Computed values

According to r²SCAN+D3(BJ), selenium (Pm-3m) has a density of 5.982 g/cm³, a mean distance to the nearest neighbour of 2.799 Å, a lattice constant a of 2.799 Å and a shortest distance from Se to another atom of 2.799 Å. In experiments on Se (phase not stated), the density is 4.81 g/cm³ (printed as specific gravity).
According to DFT-PBEsol, gallium antimonide has a density of 5.569 g/cm³, a mean distance to the nearest neighbour of 2.647 Å, a lattice constant a of 6.112 Å and a mean distance from the Sb site to its 4 nearest neighbours of 2.647 Å. In the lab, it shows a density of 5.61 g/cm³ (cubic) and a = 6.096 Å (zincblende, 300 K).
At the DFT (LDA) level, KSc3VP4 (P-43m) (-2.4% biaxial strain in the (001) plane) shows a density of 2.547 g/cm³, a mean distance to the nearest neighbour of 2.454 Å, a shortest distance from Sc to its first shell of neighbours of 2.545 Å, a longest distance from Sc to its first shell of neighbours of 2.549 Å and a strain normal to the (001) plane of 2.880 %.
At the DFT-PBEsol level, gamma-cuprous bromide (F-43m) (under biaxial strain of +2% in the (001) plane) shows a density of 5.416 g/cm³, a mean distance to the nearest neighbour of 2.428 Å, a shortest distance from Br to its first shell of neighbours of 2.428 Å, a longest distance from Br to its first shell of neighbours of 2.428 Å and a strain normal to the (001) plane of -3.162 %. Experimentally, unstrained CuBr (F-43m) has a density of 5.05 g/cm³.
According to DFT-PBEsol, TlAuBi₂ (P4/mmm) has a density of 13.05 g/cm³, a mean distance to the nearest neighbour of 3.310 Å, a lattice constant a of 4.762 Å, a lattice constant c of 4.598 Å and a mean distance from the Au site to its 12 nearest neighbours of 3.329 Å.
According to DFT-PBEsol, A15 trivanadium silicide (under biaxial strain of +1.5% in the (001) plane) has a density of 5.886 g/cm³, a mean distance to the nearest neighbour of 2.371 Å, a shortest distance from V to its first shell of neighbours of 2.290 Å, a longest distance from V to its first shell of neighbours of 2.889 Å and a strain normal to the (001) plane of -1.537 %. When unstrained V3Si (A15, Pm-3n) is measured, the density is 5.67 g/cm³ (fast-neutron irradiated, hydrostatic weighing).
At the DFT (LDA) level, PbSnS₂ (P2₁/c) shows a density of 6.803 g/cm³, a mean distance to the nearest neighbour of 2.631 Å, a lattice constant a of 5.823 Å, a lattice constant b of 11.26 Å, a lattice constant c of 5.810 Å and a β of the conventional cell of 91.25 °. When PbSnS2 (teallite, Pnma) is measured, the density is 6.567 g/cm³ (calculated from X-ray cell).
According to rev-vdW-DF2, Sn₅Mg₃O₈ (P4mm) has a density of 4.668 g/cm³, a mean distance to the nearest neighbour of 2.137 Å, a lattice constant a of 3.913 Å, a lattice constant c of 18.45 Å and a mean distance from the Mg site to its 4 nearest neighbours of 1.976 Å.
At the DFT-r2SCAN level, La₃Al (Pm-3m) shows a density of 5.936 g/cm³, a mean distance to the nearest neighbour of 3.527 Å, a lattice constant a of 4.988 Å and a mean distance from the Al site to its 12 nearest neighbours of 3.527 Å. In experiments on it, the density is 5.576 g/cm³ (cubic, X-ray density) and a = 5.093 Å (Cu3Au type).
At the DFT (LDA) level, La₂RuInO₆ (Fm-3m) shows a density of 7.727 g/cm³, a mean distance to the nearest neighbour of 2.131 Å, a lattice constant a of 7.973 Å and a mean distance from the In site to its 6 nearest neighbours of 2.039 Å.
According to PBE+D3(BJ), WReS₃Te (P3m1) has a density of 8.645 g/cm³, a mean distance to the nearest neighbour of 2.454 Å, a lattice constant a of 3.283 Å, a lattice constant c of 12.22 Å and a mean distance from the Re site to its 6 nearest neighbours of 2.393 Å.
According to DFT-PBEsol, NbTiRu₂O₈ (P2/m) has a density of 6.067 g/cm³, a mean distance to the nearest neighbour of 1.968 Å, a lattice constant a of 4.597 Å, a lattice constant b of 3.059 Å, a lattice constant c of 9.167 Å and a β of the conventional cell of 90.42 °.